crystal & symmetry & case & method & calculated band gap [eV] & measured \\
\hline
Pb$_{2}$CGe & P3m1 & at 8 GPa & r²SCAN & 0.0 & - \\
tetragonal PbTiO3 & P4mm & -2.4% biaxial strain in the (001) plane & GW (G0W0 from PBE) & 3.4 & - \\
Cd$_{4}$HgS$_{2}$Te$_{3}$ & Cm & +2% biaxial strain in the (100) plane & PBE & 0.2 & - \\
Sr$_{2}$HfZrO$_{6}$ & P2$_{1}$/c & +0.8% biaxial strain in the (001) plane & PBE & 3.8 & - \\
Mn₂SeSO₈ & Amm2 & under biaxial strain of +2% in the (001) plane, other dimensions fixed & PBE+U & 2.1 & - \\
PdNiIn$_{3}$ & P3m1 & +0.75% uniaxial strain along [11-20] & PBEsol & 0.0 & - \\
CaZrMoO$_{6}$ & P312 & - & PBEsol & 2.7 & - \\
M'-yttrium tantalate & P2/c & +2% uniaxial strain along [010], other dimensions held & PBEsol & 4.0 & YTaO4 (P2/c): optical gap 5.1 eV (at an unstated temperature, from absorption and luminescence, on a powder) \\